Au2 In2 Pd1 (P-3m1)
functional: MACE-MPA-0 (machine-learned potential)
atomic volume: 21.4 Å3/atom

Mg1 Rh1 Zr2 (P4mm), pressure: 6 GPa
functional: hybrid DFT (HSE06)
atomic volume: 18.5 Å3/atom

BaSnF6 (Fm-3m), +1.6% biaxial strain in the (001) plane
functional: PET-MAD-S 1.6 (machine-learned potential)
atomic volume: 24.7 Å3/atom

Mg2Cd2SeS3 (P1)
functional: optPBE-vdW
atomic volume: 24.6 Å3/atom

nickel monoboride (I4_1/amd)
functional: rev-vdW-DF2
atomic volume: 8.0 Å3/atom
lab value: NiB (Cmcm): volume = 8.02 Å³/atom (diffraction)

TiSi3C4 (Amm2), +0.75% uniaxial strain along [010]
functional: DFT (PBEsol)
atomic volume: 11.0 Å3/atom

C1 Ge2 Si2 Sn3 (Amm2)
functional: DFT (PBEsol)
atomic volume: 22.8 Å3/atom

BaSrAg2As2 (P-3m1)
functional: PET-OMAD-S (machine-learned potential)
atomic volume: 25.4 Å3/atom

Li2AcGaSe3S (Cm)
functional: hybrid DFT (HSE06)
atomic volume: 23.1 Å3/atom

Br6 Sn1 Zn1 (R-3)
functional: DFT (r2SCAN)
atomic volume: 28.2 Å3/atom

Al1 Ga3 P3 Sb1 (R3m)
functional: DFT (r2SCAN)
atomic volume: 22.3 Å3/atom

TiPt2S2Se4 (P3m1)
functional: r2SCAN+D3(BJ)
atomic volume: 20.7 Å3/atom